Simulation summary

crystal  space group  case  experiment  theory  result
Cd2P3Cl  C2/c  -  a = 7.969, b = 8.984, c = 7.554 Å (on the paper's own axes)  DFT-PBE  lattice constant a 8.104 Å; lattice constant b 9.141 Å; lattice constant c 7.657 Å; density 4.207 g/cm³; mean distance to the nearest neighbour 2.412 Å; β of the conventional cell 100.5 °
rutile CrO2  P4_2/mnm  vanadium-on-Cr substitution, 1 in every 8 substituted  -  DFT-PBEsol  lattice constant a 4.417 Å; lattice constant c 2.877 Å; mean distance from the doped site to its 6 nearest neighbours 1.876 Å; change in volume per atom 0.598 %
Sr2GaAl2Ge  Pmm2  Zn-on-Ga substitution, 1 in every 4 substituted  -  DFT-PBEsol  lattice constant a 4.346 Å; lattice constant b 4.696 Å; lattice constant c 7.528 Å; mean distance from the doped site to its 3 nearest neighbours 2.467 Å; change in volume per atom -0.025 %
FeNi6In  P4/mmm  Co substituting for Ni (next to 4 In and 8 Ni), 8.33% Co  -  DFT-PBEsol  lattice constant a 3.596 Å; lattice constant c 7.127 Å; mean distance from the doped site to its 12 nearest neighbours 2.596 Å; change in volume per atom -0.034 %